Computed values

Compound & Symmetry & Case & Functional & Remark & Result & expt. \\
\hline
Y2RuNiGe4 & Amm2 & - & vdW-DF2 & - & density of states within about 0.2 eV of the Fermi level 0.637 states/eV per atom & - \\
Ga7P6Sb & R3m, No. 160 & - & HSE06 & - & calculated band gap 0.63 eV & - \\
B3N2As & R32, No. 155 & under biaxial strain of -0.75% in the (0001) plane & rVV10 & - & energy relative to the unstrained cell 1.702 meV/atom; mean in-plane stress, positive in tension -2.753 GPa & - \\
RuZrSr2O6 & Fm-3m, No. 225 & - & PBEsol+SOC & - & calculated band gap 0.00 eV & - \\
MoPbF6 & P312, No. 149 & +3% uniaxial deformation along [0001], cell otherwise fixed & HSE06 & - & calculated band gap 2.13 eV & - \\
GaAl & R-3m, No. 166 & - & MGGAC & - & density of states within about 0.2 eV of the Fermi level 0.380 states/eV per atom; mean Fermi velocity 14.22 10⁵ m/s & - \\
Y3MoSe6 & R-3 & - & r2SCAN & doubtful: a missing or small moment may come from starting with too little spin, or none & net moment 0.00 μB/atom & - \\
zinc metagermanate & Amm2, No. 38 & - & evGW@r²SCAN & - & calculated band gap 4.94 eV & - \\
C3H9ClSi & P2_1/m, No. 11 & under an applied pressure of 1 GPa & r²SCAN+D3(BJ) & - & volume 9.8 Å³/atom & C3H9ClSi (P21/m) at ambient pressure: volume 11.72 Å³/atom (157 K, diffraction) \\
Sn3S & Pmm2 & - & vdW-DF-cx & doubtful: the k-mesh, or the interpolation on it, may be too coarse & density of states within about 0.2 eV of the Fermi level 0.409 states/eV per atom; mean Fermi velocity 7.209 10⁵ m/s & - \\
CrS & P63/mmc & - & PET-OMat-S (machine-learned potential) & not the ground state & shear modulus (Hill average) 47.54 GPa; Young's modulus (Hill average) 115.7 GPa; elastic constant C11 118.5 GPa; elastic constant C12 29.82 GPa; elastic constant C13 45.74 GPa; elastic constant C33 139.3 GPa & - \\
NiAl & C2/m, No. 12 & - & r2SCAN & - & density 5.639 g/cm³; mean distance to the nearest neighbour 2.396 Å; lattice constant a 11.51 Å; lattice constant b 3.948 Å; lattice constant c 6.587 Å; β of the conventional cell 122.6 ° & NiAl (Pm-3m): density 6.05 g/cm³ \\
Na2SiMoN4 & I-4 & +1.5% biaxial strain in the (001) plane & r2SCAN & - & energy relative to the unstrained cell 2.164 meV/atom; mean in-plane stress, positive in tension 1.700 GPa & - \\
CaLaAlSn & Amm2 & - & PBEsol & - & density of states within about 0.2 eV of the Fermi level 0.608 states/eV per atom; mean Fermi velocity 2.934 10⁵ m/s; shear modulus (Hill average) 28.13 GPa; Young's modulus (Hill average) 71.02 GPa; Poisson's ratio (Hill average) 0.263; longitudinal speed of sound in a polycrystal 4.347 km/s & - \\
LiCd2GaTe4 & I-42m & - & r2SCAN & - & bulk modulus 35 GPa & - \\
Pt5NiRh4 & P3m1, No. 156 & - & PET-OMat-S (machine-learned potential) & - & lowest optical phonon at the zone centre (negative if imaginary) 14.09 cm⁻¹ & - \\